Calculated properties

Mg<sub>2</sub>CdZnTe<sub>4</sub> (space group R3m, #160) | hybrid DFT (HSE06) | theoretical band gap 2.06 eV
Ba<sub>3</sub>SrO<sub>4</sub> (space group Pm-3m, #221), +4.5% shear deformation between [110] and [001] | r2SCAN+SOC | energy relative to the unstrained cell 4.896 meV/atom | shear stress 1.715 GPa
Al2In2N2PAs (space group Cm) | hybrid DFT (HSE06) | theoretical band gap 0.00 eV
rock-salt TiC (space group Fm-3m), +1.5% uniaxial strain along [001] | r2SCAN+rVV10 | resistivity times mean free path, ρλ (along c) 23.13 10⁻¹⁶ Ω m² | energy relative to the unstrained cell 3.232 meV/atom | uniaxial stress, positive in tension 6.781 GPa
MgCdZn<sub>2</sub>S<sub>4</sub> (space group Cm, #8), +0.8% equibiaxial strain in (001) | DFT (r2SCAN) (remark: without LO-TO splitting) | highest zone-center phonon 349 cm⁻¹
LaH<sub>2</sub>Br (space group R-3m, #166) | LDA (VWN) | hole mass (harmonic mean over directions) 0.543 m_e
SrLa2S2F4 (space group I4/mmm) | hybrid DFT (HSE06) | theoretical smallest direct gap 2.716 eV
Ba4GeP (space group P4/mmm), +3.6% shear strain between [110] and [001] | DFT-PBEsol | lowest optical phonon at the zone centre (negative if imaginary) 32.09 cm⁻¹
NaAgTl<sub>2</sub>S<sub>2</sub>Se<sub>2</sub> (space group C2, #5) | hybrid DFT (HSE06) | theoretical band gap 1.01 eV
InTe (space group R-3m, #166), -0.8% equibiaxial strain in (0001) | PBE0 | theoretical smallest direct gap 1.621 eV; vs experiment: unstrained InTe (tetragonal TlSe-type, I4/mcm): band gap 0.4 eV (77 K, scanning tunnelling spectroscopy)
vaterite CaCO<sub>3</sub> (Ama2 model) | DFT (r2SCAN) | theoretical band gap 5.19 eV
Ag<sub>2</sub>PtF<sub>6</sub> (space group R-3, #148) | PET-MAD-S 1.6 (machine-learned potential) | lowest optical phonon at the zone centre (negative if imaginary) 52.82 cm⁻¹